Computed values

Task: estimate the r2SCAN+rVV10 result for trigonal CuGeSbTe [P3m1].
Answer: cell volume per atom 26.8 Å3/atom

Q: What does r2SCAN give for cubic Ni5Sc [F-43m]?
A: The cell volume per atom is 12.2 Å3/atom.
Experiment gives Ni5Sc (P6/mmm) a volume of 12.34 Å³/atom (diffraction).

Task: estimate the HSE06 result for triclinic Ba7Cu8O48PtSi16 [P1].
Answer: cell volume per atom 13.9 Å3/atom

Q: What does r2SCAN give for orthorhombic BaCuS2TbTe [Pnma]?
A: The cell volume per atom is 25.5 Å3/atom.

Q: What does r2SCAN give for trigonal HfMgN6Zr4 [P-3m1]?
A: The cell volume per atom is 11.8 Å3/atom.

Task: estimate the r2SCAN+rVV10 result for MgInAlAs2Te [P63mc].
Answer: cell volume per atom 27.8 Å3/atom

Q: What does r2SCAN give for SrFe7Sc15InS32 [R3m]?
A: The cell volume per atom is 21.2 Å3/atom.

Q: What does PBEsol give for HfPd2Zn2 [I4/mmm]?
A: The cell volume per atom is 15.5 Å3/atom.